SrNiCu2 (R-3m) was studied in SevenNet-0 (machine-learned potential), where its average volume per atom equals 19.2 Å^3/atom.
magnetite (Fe3O4) (Fd-3m) (at a pressure of 15 GPa) was studied in HSE06, where its average volume per atom equals 10.1 Å^3/atom. In experiments on Fe3O4 (Fd-3m) at ambient pressure, the volume is 10.49 Å³/atom (diffraction).
Within r2SCAN, rhombohedral K2H6GeO6 (R-3) is found to have an average volume per atom of 9.7 Å^3/atom.
Within optB88-vdW, tetragonal PtNiCa2N (P4/mmm) is found to have an average volume per atom of 17.4 Å^3/atom.
Within r2SCAN, tetragonal GaAgAu2 (I4/mmm) is found to have an average volume per atom of 17.1 Å^3/atom.
Within HSE06, Nb4ZnAlC2 (P-6m2) is found to have an average volume per atom of 14.5 Å^3/atom.
monoclinic FeCaOS (P21) was studied in PBEsol, where its average volume per atom equals 16.6 Å^3/atom. When FeCaOS (P63mc) is measured, the volume is 17.29 Å³/atom (293 K, diffraction).
trigonal Hg2Cd3MgS6 (P3m1) (uniaxially strained by -0.8% along [11-20]) was studied in PBEsol, where its average volume per atom equals 24.5 Å^3/atom.
rhombohedral AuPtLaAl (R3m) was studied in r2SCAN, where its average volume per atom equals 21.8 Å^3/atom.
Within r2SCAN, orthorhombic Ag2Pt2La (Fmmm) is found to have an average volume per atom of 20.9 Å^3/atom.
orthorhombic AlSc2N3 (Immm) (at a pressure of 4 GPa) was studied in PBEsol, where its average volume per atom equals 10.1 Å^3/atom.
CdSnSe2 (P4/mmm) was studied in PBEsol+D3(BJ), where its average volume per atom equals 23.3 Å^3/atom.
Within HSE06+D3(BJ), monoclinic GaInSe2I2 (Cm) ((010) biaxial strain, ε = -1.5%) is found to have an average volume per atom of 30.5 Å^3/atom.
orthorhombic YTeBr (Pmmn) ((001) biaxial strain, ε = -1%) was studied in r2SCAN+D3(BJ), where its average volume per atom equals 34.2 Å^3/atom.
hexagonal AlRuTi (P-62m) was studied in MS-PBEl, where its average volume per atom equals 15.1 Å^3/atom.
Within PET-OMAD-S (machine-learned potential), tetragonal Ga4AsSb3 (I-42m) is found to have an average volume per atom of 26.9 Å^3/atom.
orthorhombic BaS3 (Aea2) was studied in r2SCAN, where its average volume per atom equals 28.6 Å^3/atom. In the lab, BaS3 (P21212) shows a volume of 24.16 Å³/atom (diffraction).
YPd2Ag4 (I4/mmm) was studied in r2SCAN, where its average volume per atom equals 18.3 Å^3/atom.
Within r2SCAN, cubic Au (Fm-3m) is found to have an average volume per atom of 17.6 Å^3/atom. Experimentally, it has a volume of 16.88 Å³/atom (293 K, diffraction).
Zn5S2SeTe2 (R3m) was studied in HSE06, where its average volume per atom equals 24.1 Å^3/atom.
Within r2SCAN+D3(BJ), Al2Te3 (P3m1) is found to have an average volume per atom of 29.7 Å^3/atom.
Within Stillinger-Weber (force field), Cd3HgTe4 (P-43m) is found to have an average volume per atom of 33.9 Å^3/atom.
orthorhombic ZnCuLa2Si2 (Amm2) was studied in SevenNet-l3i5 (machine-learned potential), where its average volume per atom equals 22.2 Å^3/atom.
Within OFR2, orthorhombic ZnCo2ZrHf (Imm2) is found to have an average volume per atom of 15.1 Å^3/atom.